Computed values

[PBEsol] Cu3Ni (Pmmm, orthorhombic), (110) facet, slab thickness = 4.1 Å: vacuum work function = 5.05 eV
[LDA] indium monosulfide (C2/m, monoclinic), 2D form, N = 3 layers: conduction-band effective mass = 0.33 m0
[HSE06@PBE] alpha-tin selenide, 2D form, N = 4 layers: IP = 4.63 eV [experimental value: SnSe (orthorhombic (GeS-type, Pnma)): ionisation energy = 4.92 eV ((100) face, XPS secondary cut-off)]
[PBEsol] ordered Sn0.5Ge0.5 (P3m1, trigonal), Sn-site Bi (next to 4 Sn), substituted fraction x = 1/12: density of states N(E) averaged over approximately EF ± 0.4 eV = 0.184 states/eV per atom
[CHGNet 0.3.0 (machine-learned potential)] CuNi (C2/m, monoclinic): cell volume per atom = 11.2 Å3/atom
[LDA] Pb5SnO6 (Pm), sheet, 2 layers: harmonic mean of the directional hole effective masses = 2.259 m0
[rev-vdW-DF2] Sc3AlN4 (R-3m), (11-20) surface, 7.8 Å film (remark: doubtful: it includes the strain energy of another functional's geometry): E_surf = 3.00 J/m²
[rev-vdW-DF2] AlGaO3 (R3m, rhombohedral), 2D form, number of layers: 1: average nearest-neighbour interatomic distance = 1.831 angstrom, height difference Δz between the highest and lowest atoms = 4.433 angstrom, lattice constant a = 2.990 angstrom
[PBE] CoNiPtSi6 (Imm2): ΔEf = -0.38 eV atom⁻¹
[PBEsol] Cd4Mg2Se3Te3 (P3m1, trigonal), Cd-site Sb (site 2 of 4), substituted fraction x = 1/12: ΔE_sub = 2.18 eV
[LDA (VWN)] Nb2CN (P-3m1), (10-10) surface, 7.8 Å film: calculated band gap = 0.00 eV
[LDA] beta-H2NiO2, 2D form, number of layers: 1: energy of cleavage = 1.09 J/m²
[rev-vdW-DF2] ferroelectric lithium tantalate, neutral H interstitial, 40-atom supercell, referenced to the pure elements (remark: doubtful: it includes the strain energy of another functional's geometry): energy of formation = 1.48 eV
[HSE06@PBE] ordered Sb2Se1.5Te1.5 (P-1, triclinic) (remark: doubtful: the k-points may have missed a band edge, or a crossing of bands): calculated electronic gap between occupied and empty levels = 0.140 eV
[r2SCAN] ZnAlGaSe4 (I-4): static εr = 9.0
[PBE] VCrMo2N4 (P-3m1) (remark: doubtful): cell volume per atom = 9.3 Å3/atom